DFT results

Measurements on RuSi (P213) find a band gap of 0.31 eV (activated resistivity). We ran AM05 on ruthenium monosilicide [#62] and found that its theoretical E_g is 0.00 eV.